Computed values

With r2SCAN meta-GGA, we obtain for tetragonal NaZnAsO4 (sodium zinc arsenate) (I-4) an atomic volume of 15 Å³ per atom.
Calculations on tetragonal Ta4CoSi (I422) (+0.8% [110] uniaxial strain) with r2SCAN meta-GGA yield an atomic volume of 16 Å³ per atom.
As measured, unstrained ZrGeO4 (I41/a) has a volume of 10.41 Å³/atom (diffraction). Calculations on orthorhombic ZrGeO4 (zirconium orthogermanate) (Cmmm) (ε_biax = -1.5% in the (001) plane) with MACE-MPA-0 (machine-learned potential) yield an atomic volume of 11 Å³ per atom.
Calculations on orthorhombic ordered Cd0.5Mg0.5S0.75Se0.25 (Pmm2) (at 3 GPa) with DFT (PBEsol) yield an atomic volume of 23 Å³ per atom.
Calculations on tetragonal YCuOS (P4/nmm) (at 5 GPa) with Hartree-Fock yield an atomic volume of 16 Å³ per atom.
Calculations on monoclinic Mg3VO4 (P2/c) (ε_biax = -1.2% in the (100) plane) with PET-OMat-S (machine-learned potential) yield an atomic volume of 10 Å³ per atom.
Calculations on monoclinic Ag2CdGeSeTe3 (Cm) with SG4 yield an atomic volume of 30 Å³ per atom.
In the lab, Al4SiC4 (P63mc) shows a volume of 11.20 Å³/atom (298 K, diffraction). With AM05, we obtain for alpha-Al4SiC4 an atomic volume of 11 Å³ per atom.
Calculations on monoclinic Y2CrN3 (C2/m) with PET-OMat-S (machine-learned potential) yield an atomic volume of 13 Å³ per atom.
Calculations on NaRbBi2S4 (C2) with HSE06 hybrid DFT yield an atomic volume of 30 Å³ per atom.
With DFT-LDA, we obtain for orthorhombic CsLi2P (Pmmn) an atomic volume of 23 Å³ per atom.
In the lab, unstrained TaC (Fm-3m) shows a volume of 11.04 Å³/atom (diffraction). Calculations on rocksalt tantalum(IV) carbide (ε_biax = -0.8% in the (110) plane) with PET-OMat-S (machine-learned potential) yield an atomic volume of 11 Å³ per atom.
Calculations on PtZn2In (I-4m2) with HSEsol+SOC yield an atomic volume of 16 Å³ per atom.
Calculations on rhombohedral Ga4BP4Sb (R3m) with r2SCAN meta-GGA yield an atomic volume of 20 Å³ per atom.
Experiment gives Ca3Cu2Zn2P4 (P-3m1) a volume of 18.71 Å³/atom (diffraction). Calculations on trigonal Ca3Cu2Zn2P4 (P-3m1) with HSE06 hybrid DFT yield an atomic volume of 19 Å³ per atom.
With DFT (PBEsol), we obtain for trigonal ordered ScIn0.5Ga0.5O3 (P-3m1) (-1% [0001] uniaxial strain) an atomic volume of 12 Å³ per atom.